Simulation summary

AM05 predicts that Cd2SnSSe2 in P3m1 (on the lattice of Cd2ZnSSe2) has a computed bandgap of 0.57 eV.

In the lab, PdSe2 (layered pentagonal, Pbca) shows a band gap of 0.5 eV (optical transmission and reflection). WC predicts that 1T-PdSe2 in P-3m1 has a computed bandgap of 0.00 eV.

r2SCAN+rVV10 gives monoclinic ordered Zn0.5Cd0.5AlAsO in P21 a computed bandgap of 0.92 eV.

GLLB-SC predicts that B4PAs2Sb in Pmm2 has a computed bandgap of 0.89 eV.

HISS gives monoclinic InGa3N3As in Cm (+3% biaxial (010) strain at constant perpendicular cell length) a computed bandgap of 0.00 eV.

HSE06 gives monoclinic ZrNbPd2Ga2 in Pm a computed bandgap of 0.00 eV.

DSH+SOC predicts that MgSb2F12 in P-1 has a computed bandgap of 11.31 eV.

As measured, unstrained AlSb (zincblende, F-43m) has a band gap of 1.58 eV (300 K). HSE06 gives aluminum antimonide (AlSb) (ε_biax = +0.75% in the (110) plane) a computed bandgap of 1.74 eV.

In experiments on MgF2 (P42/mnm), the band gap is 12.0 eV. GW (G0W0@r2SCAN) predicts that fluorite-type magnesium fluoride has a computed bandgap of 10.83 eV.

HSEsol predicts that tetragonal Ba2H2BrI in P4mm has a computed bandgap of 3.65 eV.

GGA-PBEsol predicts that tetragonal ScPtLi2 in P4/mmm (pressurized to 10 GPa) has a computed bandgap of 0.00 eV.

HISS predicts that cubic TiRuCoGa in F-43m (pressurized to 4 GPa) (remark: doubtful) has a computed bandgap of 0.76 eV.

optPBE-vdW predicts that monoclinic ordered Pt2Pd2Mg0.5Cd0.5 in C2/m has a computed bandgap of 0.00 eV.

HSE06 predicts that SrCuGe in P-6m2 has a computed bandgap of 0.00 eV.

LDA gives trigonal TiTaC2 in P-3m1 a computed bandgap of 0.00 eV.

rVV10 gives trigonal Ba3SrTa2O9 in P-3m1 (ε_biax = +1% in the (0001) plane) a computed bandgap of 3.41 eV.